Computed values

Rh3NiPt3 [Cmcm] / PBEsol / net magnetic moment μ: 0.18 Bohr magnetons per atom
In2Po5 [C2/m] / r²SCAN+D3(BJ) / enthalpy of formation: -0.21 eV/atom
Zr4C3Si [P63/mmc], neutral interstitial H (H(i)), supercell size: 64 atoms, reference: pure elements / r²SCAN+D3(BJ)-ATM / ΔEf: 0.16 eV
Zr2TiGeO8 (100) surface [Cmmm], 9.9 Å thick film / r²SCAN+D3(BJ) / electron affinity (EA): 6.33 eV
U3O8 (10-10) surface [P-62m], 11.7 Å thick film / r²SCAN (remark: doubtful: it includes the strain energy of another functional's geometry) / surface energy γ: 0.82 J m-2
H4NCl phase III / HSE06 / theoretical bandgap: 6.45 eV
SrCaSi [P31m], Ga incorporated on the Si sublattice (Ga(Si)) (next to 6 Ca and 3 Sr), substitution level 1/9 / SOGGA / theoretical E_LUMO − E_HOMO: 0.000 eV
Hf4AgAu3Cu16 [P-43m] / MACE-MPA-0 (machine-learned potential) / B0: 146 GPa
NbCrSi [P-62m], (10-10) surface, 11.4 Å film / HSEsol / net magnetic moment μ: 0.39 Bohr magnetons per atom
Ag12In3Sn [Fmmm] / r²SCAN / length of lattice vector a: 8.344 angstrom / b-axis lattice constant: 8.344 angstrom / c: 16.98 angstrom
TlOCl [Pmmn], two-dimensional (2D) nanosheet, 3 layers thick / r²SCAN+rVV10 / IP: 7.81 eV
Ni2GeSi [P21/m] / SevenNet-l3i5 (machine-learned potential) / B0: 163 GPa
CaGeO3 perovskite [Pnma], P incorporated on the O sublattice (P(O)) (4-fold site), substitution level 1/24 / r²SCAN+D3(BJ)-ATM / total spin moment per cell: 1 Bohr magnetons / maximum spin magnetic moment on a single atom: 0.419 Bohr magnetons
HgZn2S3 (11-20) surface [R3m], 7.8 Å thick film / HSE06 / IP: 6.60 eV
Cu4Ag2Al9 [C2] / r²SCAN / density: 5.391 g/cm3 / mean nearest-neighbor separation: 2.594 angstrom / length of lattice vector a: 4.765 angstrom / b-axis lattice constant: 13.46 angstrom / c: 6.859 angstrom / interaxial angle β in the conventional cell: 93.28 deg
TiMo2RuN4 [P-3m1], B incorporated on the N sublattice (B(N)) (next to 3 Mo and 3 Ru), substitution level 1/16 / HISS / mean density of states in a window of roughly ±0.4 eV centred on EF: 0.287 states/eV per atom
Mo2VSe6 [Cm] / rVV10 / enthalpy of formation: -0.60 eV/atom
Mg2TiAu3 (101) surface [P4/mmm], 12.0 Å thick film / r²SCAN / surface energy γ: 1.29 J m-2
MgHf2Ir3 (101) surface [P4/mmm], 6.0 Å thick film / HSEsol (remark: doubtful: it includes the strain energy of another functional's geometry) / surface energy γ: 2.55 J m-2
Cu3Si2 (10-11) surface [R-3m], 9.3 Å thick film / PET-OMat-S (machine-learned potential) / surface energy γ: 1.07 J m-2
SnB2O3F2 [P31m] / r²SCAN+rVV10 / length of lattice vector a: 4.497 angstrom / c: 4.670 angstrom [measured: a = 4.507 Å (single crystal, single-crystal X-ray diffraction)]
CuRhF6 [R-3], neutral interstitial H (H(i)), supercell of 32 atoms / PBEsol+SOC / total spin moment per cell: 6.937 Bohr magnetons / maximum spin magnetic moment on a single atom: 0.779 Bohr magnetons / highest atom-resolved orbital moment mL in absolute value: 0.081 Bohr magnetons
HfMnPd6 [P63/mmc], Cr incorporated on the Mn sublattice (Cr(Mn)), Cr doping level: 16.7% / r²SCAN / mean density of states in a window of roughly ±0.4 eV centred on EF: 0.665 states/eV per atom / electron spin polarization in an energy window around EF: 5.71 % / total spin moment per cell: 23.05 Bohr magnetons / maximum spin magnetic moment on a single atom: 4.111 Bohr magnetons
V2Pd3 (110) surface [I4/mmm], 5.7 Å thick film / HISS / mean density of states in a window of roughly ±0.2 eV centred on EF: 0.610 states/eV per atom